| crystal | space group | case | theory | result | experiment |
|---|---|---|---|---|---|
| CuCr2O4 | Fd-3m | - | GGA-PBEsol | volume 10.0 Å³/atom | CuCr2O4 (I41/amd): volume = 10.10 Å³/atom (293 K, diffraction) |
| BaSr₂Ti₃O₉ | P4/mmm | - | GGA-PBE | volume 12.6 Å³/atom | - |
| Hg3V5O14 | P31m | - | PBE+U | unit cell dimension a 8.809 angstrom; unit-cell parameter c 5.099 angstrom | - |
| B2 LiAu | - | - | GGA-PBEsol | electronic density of states near the Fermi level (within about 0.2 eV) 0.245 states/eV per atom; mean Fermi velocity ⟨v_F⟩ 11.10 10⁵ m/s | - |
| Ba₅Ni₂V₃O₁₄ | P3̄m1 | - | PBE+U | unit cell dimension a 5.852 angstrom; unit-cell parameter c 12.13 angstrom | - |
| cubic PbTiO₃ | Pm3̄m | - | LDA | compression modulus 205 GPa | PbTiO3 (tetragonal perovskite, P4mm): bulk modulus = 82.4 GPa (Birch-Murnaghan fit, K0' assumed 4.0, X-ray diffraction compression) |
| NaAgFeO₂ | Cmc2₁ | - | PBE+U | magnetic moment 0.80 μB per atom | - |
| MnNiSb | F4̄3m | at the lattice parameters of MnPtSb | GGA-PBEsol | lowest optical-branch frequency at the BZ center (negative for an imaginary mode) 125.0 1/cm | - |
| ordered Hg₀.₅Zn₀.₅S | P3m1 | external pressure of 6 GPa | Stillinger-Weber (force field) | volume 21.0 Å³/atom | - |
| Sn3SSe2 | I4/mmm | on the lattice of Ge3SSe2 | optB88-vdW | calculated electronic band gap 0.00 eV | - |
| Li₂Sr₆SbAsO₁₂ | R3̄ | (112̄0) in-plane biaxial strain of -0.8% | r²SCAN | unit-cell parameter c 10.98 angstrom; ρ_calc 5.226 g/cc; avg. NN distance r_NN 2.086 angstrom; minimum first-shell coordination distance d_min of As 1.866 angstrom; maximum distance from As to its first-shell neighbors 1.871 angstrom; relative change in the (112̄0) interplanar spacing 0.499 % | - |
| ordered K₀.₅Li₀.₅TaO₃ | R32 | - | GGA-PBEsol | hole conductivity effective mass (directional harmonic mean) 2.115 m_0 | - |
| TiCrCSi | R3m | at 6 GPa | GGA-PBE | volume 11.6 Å³/atom | - |
| ZrGeSi2O8 | C2 | - | GGA-PBEsol | E_form -2.64 eV per atom | - |
| Mo2Ti2Si3Ge | Pm | +1% biaxial strain in the (001) plane | GGA-PBEsol | maximum distance from Ge to its first-shell neighbors 3.092 angstrom; relative change in the (001) interplanar spacing -1.015 % | - |
| Sc₅VN₆ | P3̄m1 | - | PET-OMat-S (machine-learned potential) | lowest optical-branch frequency at the BZ center (negative for an imaginary mode) 109.8 1/cm | - |